Computed values

Q: What does DFT (r2SCAN) give for Ba2 Mn1 Nb1 O6 (No. 225) (AFM stacking of FM (001) layers)?
A: The ρ_calc is 6.461 g/cm^3 and the average nearest-neighbor distance is 2.137 angstrom.

Task: estimate the SevenNet-l3i5 (machine-learned potential) result for CuAlSSe (I212121) (+3% biaxial strain in the (010) plane).
Answer: atomic volume 21 Å^3/atom

Task: estimate the PET-OMAD-S (machine-learned potential) result for Ga3 Nb4 (No. 191).
Answer: formation energy per atom -0.3 eV atom⁻¹

Task: estimate the HSE06+D3(BJ) result for C2HBr5 (No. 62) (under 1.5 GPa).
Answer: theoretical lowest direct band-gap energy E_dir 4.027 eV and hole effective mass (harmonic mean over directions) 1.920 m_e

Q: What does SevenNet-l3i5 (machine-learned potential) give for Cd1 Fe2 O4 (No. 74)?
A: The VRH shear modulus G is 49.55 GPa, the isotropic Young's modulus in the Voigt–Reuss–Hill (VRH) scheme is 134.8 GPa, the Poisson's ratio from the Hill-averaged bulk and shear moduli is 0.360, the speed of sound (longitudinal, polycrystalline) is 6.381 km/s, the vt (polycrystal) is 2.984 km/s and the Debye temperature from elastic constants is 433.5 K.

Q: What does HLE16 give for zircon-type LuVO4 (No. 141) (+1% uniaxial deformation along [110])?
A: The theoretical band gap is 2.9 eV.
Experiment gives unstrained LuVO4 (I41/amd) a band gap of 3.76 eV (optical absorption).

Q: What does rVV10 give for C3H3IN2O3 (No. 11) (remark: doubtful)?
A: The hole effective mass (harmonic mean over directions) is 1.989 m_e.

Task: estimate the PET-OMAD-S (machine-learned potential) result for I1 Mg1 Sb1 Se2 (No. 12).
Answer: atomic volume 27 Å^3/atom

Q: What does DFT (PBEsol) give for Hg1 In1 Sb1 (No. 12)?
A: The length of lattice vector a is 6.504 angstrom, the b lattice parameter is 5.981 angstrom, the lattice constant c is 8.147 angstrom, the ρ_calc is 9.374 g/cm^3, the average nearest-neighbor distance is 2.996 angstrom and the lattice parameter β (conventional cell) is 102.2 deg.

Q: What does HSE06@PBE give for Hf3 N8 Si3 (No. 146) ((0001) in-plane biaxial strain of +1.5%)?
A: The theoretical band gap is 4.0 eV.

Q: What does SevenNet-0 (machine-learned potential) give for Cs1 F6 Mg1 Sc1 (No. 149)?
A: The elastic modulus C44 is 9.31 GPa, the Poisson's ratio from the Hill-averaged bulk and shear moduli is 0.312, the speed of sound (longitudinal, polycrystalline) is 3.781 km/s, the vt (polycrystal) is 1.977 km/s and the Debye temperature from elastic constants is 246.3 K.

Q: What does DFT (r2SCAN) give for MoNi3 (Pm-3n)?
A: The ρ_calc is 9.611 g/cm^3, the average nearest-neighbor distance is 2.341 angstrom, the length of lattice vector a is 4.547 angstrom and the shortest Mo–X distance (X any atom) is 2.542 angstrom.